Calculated properties

(001)-oriented anosovite-type Ta$_3$N$_5$ surface, thickness t = 15.4 Å
functional: BLYP
computed lowest direct bandgap: 1.423 eV

monoclinic FeNbSe$_4$ (space group Cm, no. 8)
functional: DFT-PBEsol
D(E) averaged from about 0.2 eV below to about 0.2 eV above E$_F$: 0.323 states/eV per atom

hexagonal SnC (space group P6$_3$mc, no. 186), neutral Sn monovacancy (site 4 of 4), 48-atom host supercell
functional: PBE+D3
remark: doubtful: the moment doesn't fit the electron count, so bands are partly filled on this k-mesh
total magnetization of the cell: 2.773 μ_B
maximum local spin moment: 0.235 μ_B

Zn4Sn2SiGeN8 (space group P1)
functional: PBE+D3
remark: doubtful: it includes the strain energy of another functional's geometry
ΔH$_f$: -0.24 eV atom⁻¹

SnGeSe4, sheet
functional: DFT-PBE
ionization potential: 5.81 eV

trigonal ordered Hf$_{0.5}$Ti$_{0.5}$SnO$_4$ (space group P3m1, no. 156)
functional: DFT-HSE06
remark: doubtful: it includes the strain energy of another functional's geometry
energy relative to the composition-weighted average of HfTi$_3$O$_8$ and HfSn$_3$O$_8$ in their P3m1 forms: -18.80 meV atom⁻¹

(010)-oriented monoclinic TiVSi$_4$ surface (space group P2$_1$/m, no. 11), thickness t = 5.3 Å
functional: DFT-PBE
E$_{surf}$: 1.53 J/m²

(110)-oriented tetragonal ordered Hf$_{0.5}$Zr$_{0.5}$N surface (space group P4/mmm, no. 123), thickness t = 6.8 Å
functional: DFT-PBE
D(E) averaged from about 0.2 eV below to about 0.2 eV above E$_F$: 0.377 states/eV per atom

wurtzite AlN (space group P6$_3$mc, no. 186)
functional: HSE06@PBE
computed electronic band gap: 5.39 eV
experimental value: band gap = 6.23 eV (wurtzite)

natrite (Na$_2$CO$_3$), B substituting for C, 25% B doping
functional: DFT-PBEsol
a: 8.886 Å
cell parameter along the b axis: 5.333 Å
c-axis lattice parameter: 6.009 Å
⟨d⟩ from the doped site to its 3 NNs: 1.365 Å
relative change in mean atomic volume: 1.017 %

trigonal CdHg$_2$SeTe$_2$ (space group P3m1, no. 156), neutral Hg self-interstitial, 24-site supercell, all Δμ = 0 relative to the elemental phases
functional: DFT-r2SCAN
remark: doubtful: it includes the strain energy of another functional's geometry
E$_{form}$: 1.64 eV

(11$\bar{2}$0)-oriented trigonal CdSnP$_2$ surface (space group P3m1, no. 156), thickness t = 8.3 Å
functional: WC
remark: doubtful: it includes the strain energy of another functional's geometry
E$_{surf}$: 0.50 J/m²

RuIr2Si6 (space group P-3m1), neutral Ru-on-Si antisite (next to 4 Ir), 36-atom cell
functional: LAK
D(E) averaged from about 0.4 eV below to about 0.4 eV above E$_F$: 0.392 states/eV per atom

monoclinic PtSSe (space group P2$_1$/m, no. 11)
functional: PET-MAD-S 1.6 (machine-learned potential)
remark: doubtful: it includes the strain energy of another functional's geometry
ΔH$_f$: -0.47 eV atom⁻¹

AlAs, thin film exposing the (10$\bar{1}$0) face, about 14 Å thick, with nitrogen in place of the outermost arsenic
functional: DFT-HSE06
computed electronic band gap: 1.63 eV

trigonal ordered Cd$_{0.5}$Zn$_{0.5}$S$_{0.5}$Se$_{0.5}$ (space group P3m1, no. 156), N substituting for S, 1 in every 9, with -1% equibiaxial strain parallel to (0001) in the ordered crystal's frame
functional: HSEsol
computed largest spacing between adjacent energy levels near the Fermi level: 1.546 eV
computed gap between the highest occupied and lowest unoccupied levels: 0.092 eV
total magnetization of the cell: 1 μ_B
maximum local spin moment: 0.187 μ_B
experimental value: Cd0.5Zn0.5S0.5Se0.5 (wurtzite, P63mc): band gap = 2.45 eV (film, 300 K, optical transmission)